KBaAsO4 [Pnma] by r2SCAN => crystal density 4.43 g/cm^3, energy relative to competing phases -21 meV atom⁻¹, energy of cohesion 4.72 eV atom⁻¹
Li2PO2N [Cmc21] by HSE06+D3 => ΔHf -2.08 eV atom⁻¹
simmonsite (AlF6LiNa2) by r2SCAN+rVV10 => crystal density 3.16 g/cm^3, energy relative to competing phases -5 meV atom⁻¹, energy of cohesion 4.77 eV atom⁻¹
In18Mo2ReO36 [P-3] by HSE06 => theoretical bandgap energy 1.56 eV
Mo3Na2O16Te3 [C2] by HSE06 => theoretical bandgap energy 3.72 eV [experiment: band gap 2.95 eV]
La2O5Zn2 [Pnma] by r2SCAN => G-modulus 43 GPa, tensile modulus 116 GPa
In24Al7SbN32 [P1] by HSEsol => theoretical bandgap energy 0.81 eV
Al8O28PdSi7 [P1] by r2SCAN => magnetization M 0.09 μB per atom
Bi12NiO20 [I23] by r2SCAN => ΔHf -1.23 eV atom⁻¹
BiO3Tm [R3c] by HSE06 => ΔHf -2.42 eV atom⁻¹
ordered Cd0.125Zn0.875Se [F-43m] by r2SCAN => magnetization M 0.00 μB per atom
RhPt [R-3m] by r2SCAN => adsorption energy E_ads of H at the r2SCAN level -0.702 eV, ΔE_ads(CO) at the r²SCAN level -2.26 eV, r2SCAN adsorption energy of H relative to that of CO 1.56 eV
STaTe [P2/m] by r2SCAN => ΔHf -0.78 eV atom⁻¹
NaNb2Se3Te [P3m1] by r2SCAN+rVV10 (remark: the magnetic order is undecided) => maximum local moment m_max 0.24 Bohr magnetons, net magnetization 0.00 T, absolute spin polarisation at the Fermi level 0.00 %, energetic preference for ferromagnetism over the lowest-lying alternative ordering -2 meV per magnetic atom
NbRu [P4/mmm] by r2SCAN => G-modulus 58 GPa, tensile modulus 162 GPa
Ir2MgY2 [P4/mbm], neutral missing yttrium atom by r2SCAN => ΔM_tot per vacancy 0.00 Bohr magnetons
InSbSe3 [R3m] by rev-vdW-DF2 => atomic volume 26.4 Å^3/atom
Ti4N3 [R-3m], interstitial C by r2SCAN (remark: with one N atom pushed out of its site, with the framework broken) => E_bind (single C interstitial) 1.42 eV
LaNiZn(11-21) surface [P-62m] by the study of adsorption in HSE06+D4 (starting from r2SCAN's structures) => energy of adsorption of COOH from the D4-corrected HSE06 hybrid functional -2.61 eV, adsorption energy of COOH relative to that of HCOO at the HSE06-D4 level 0.74 eV, energy of adsorption of HCOO from the D4-corrected HSE06 hybrid functional -3.35 eV
BaTaO3 [Pm-3m] by r2SCAN => G-modulus 100 GPa, tensile modulus 257 GPa
BiK3O4(001) surface [P-1] by r2SCAN => surface formation energy 0.40 J/m^2
Mg2O(SO4) [C2/m], (101) surface by r2SCAN => surface formation energy 0.65 J/m^2
La2MnSb4 [P-4m2] by r2SCAN, harmonic => softest optical mode frequency at the Γ point (r2SCAN, negative for an unstable mode) 57 cm⁻¹, highest Γ-point phonon frequency without LO-TO splitting (r2SCAN) 205 cm⁻¹, lowest r2SCAN phonon frequency at zone-boundary points q = G/2 (negative if imaginary) 32 cm⁻¹, largest imaginary phonon frequency (r2SCAN, given as negative, 0 if none) 0 cm⁻¹, ω_max (r2SCAN) 215 cm⁻¹, average phonon frequency (r2SCAN) 110 cm⁻¹
MgIn2GeN4 [I-42m], interstitial Cu by r2SCAN => volume change on inserting one Cu atom 15.5 Å^3, change in total magnetic moment of the cell on adding one Cu atom 0.00 Bohr magnetons
MgTe3Zn2 [Imm2] by r2SCAN => G-modulus 20 GPa, tensile modulus 52 GPa
O8V3Zn2 [P31c] by r2SCAN+U => atomic volume 10.6 Å^3/atom
BiNSr3 [P63/mmc] by r2SCAN => ΔHf -1.06 eV atom⁻¹
TiTaTe4 [P-3m1] by r2SCAN+rVV10 => atomic volume 27.3 Å^3/atom
LaMg4Pd2 [P42/mnm], (211) surface, slab: large by r2SCAN => ΔE_ads(CO) at the r²SCAN level -1.276 eV
AlC3Si28 [I-43m] by B3LYP => crystal density 2.38 g/cm^3, energy relative to competing phases 222 meV atom⁻¹
Rb2MgCl4 [I4/mmm] by EOM-CCSD => mean F-center absorption energy (EOM-CCSD) 2.84 eV, EOM-CCSD energy of the lowest component of the F-centre absorption band 2.57 eV, energy splitting ΔE of the F center's optical absorption band in EOM-CCSD 0.41 eV
AlC3Hf4(0001) surface [P63/mmc] by r2SCAN => surface formation energy 2.11 J/m^2